| Compound | Symmetry | Case | Method | Result | measured |
|---|---|---|---|---|---|
| As$_4$S$_4$ | C2/c, monoclinic | - | r²SCAN | E$_f$ -0.17 eV atom⁻¹ | formation enthalpy -33.6 kJ/mol for AsS (at 298 K, by fluorine bomb calorimetry) |
| monoclinic FePO$_4$ | - | - | HSE | maximum magnetic moment on an individual atom 3.93 Bohr magnetons; magnetization 0.00 T; energetic preference for ferromagnetism over the lowest-lying alternative ordering -25 meV per magnetic atom | FePO4 (Pnma): ordered moment 4.15 μB (for Fe, at 2 K, by neutron diffraction, on a powder) |
| NdSmTe3 | Pnma | - | r2SCAN+rVV10 | modulus of rigidity 30 GPa; tensile modulus 77 GPa | - |
| MgBe$_2$N$_2$ (magnesium beryllium nitride) | P$\bar{3}$m1, trigonal | - | TASK | computed E$_g$,dir^TASK − E$_g$,fund^TASK 1.36 eV | - |
| Sr$_3$CdO (strontium cadmium oxide) | P4/mmm, tetragonal | (100) facet | r2SCAN+rVV10 | surface formation energy 0.60 J m-2 | - |
| AgSn$_2$As$_3$ (silver tin arsenide) | Cc, monoclinic | (010) facet | r²SCAN | E$_{vac}$ − E$_F$ 4.70 eV | - |
| Ca3PbSe4 | R-3m | - | G0W0 from r2SCAN | quasi-particle gap from single-shot GW 3.03 eV | - |
| MgPd$_2$ intermetallic | Pnma, orthorhombic | - | r²SCAN | bulk modulus K 128 GPa | - |